Simulation summary

PET-MAD-S 1.6+D3(BJ) (machine-learned potential) predicts that zircon-type YAsO$_{4}$ (uniaxial [100] strain of -0.8%) has a strain energy of 0.576 meV/atom and an applied uniaxial stress (σ > 0 for tension) of -1.813 GPa. PBE+D3(BJ) gives BaSi$_{2}$ in P6/mmm, No. 191 a bulk elastic modulus of 55 GPa. In experiments on BaSi2 (Pnma), the bulk modulus is 27.94 GPa (powder, high-pressure X-ray diffraction). vdW-DF-C09 predicts that HfVS4 in P-6m2 (no spin) has a DOS within ~0.4 eV of E$_{F}$ of 0.507 states/eV per atom. vdW-DF-C09 predicts that CdCl2-type NiCl$_{2}$ (-2% biaxial strain parallel to (0001)) has a magnetic moment of 0.7 μB/atom. PBEsol gives ordered In$_{0.75}$Sc$_{0.25}$N in Pc, No. 7 a V/N of 15 Å³ per atom. r2SCAN predicts that ScYN$_{2}$ in R$\bar{3}$m, No. 166 has a V/N of 13 Å³ per atom. PBE gives NaCl-type LaP (-1.2% biaxial strain parallel to (001)) (remark: without LO-TO splitting) a highest phonon wavenumber at q = 0 (without LO–TO splitting) of 178 cm^-1. SCAN predicts that NiPdSi$_{2}$ in P2$_{1}$/m, No. 11 has a DOS within ~0.2 eV of E$_{F}$ of 0.305 states/eV per atom. PBE+U gives NbVO5 in Cm a harmonic mean of the directional hole effective masses of 2.151 m0. PBE gives NbPtSi$_{2}$ in Pmmm, No. 47 a DOS within ~0.2 eV of E$_{F}$ of 0.582 states/eV per atom and an average Fermi velocity of 4.884 10⁵ m/s. PBE+D3(BJ) gives TaWSSe$_{3}$ in P3m1, No. 156 an elastic constant C$_{33}$ of 68.64 GPa and an elastic constant C$_{44}$ of 15.30 GPa. PBEsol0 gives wurtzite InAs (under 3 GPa pressure) a calculated E$_{g}$ of 0.8 eV. When InAs (wurtzite, P63mc) is measured, the band gap is 0.48 eV (nanostructure, 10 K, polarized photocurrent spectroscopy).